Calculated properties

Compound	Symmetry	Theory	Volume [Å³/atom]	measured
vacancy-ordered double perovskite cesium hexachlorotellurate(IV)	-	DFT-PBE	35.5	volume = 31.69 Å³/atom (diffraction)
monoclinic Mn₃F₈	C2/m, no. 12	r2SCAN+rVV10	12.8	-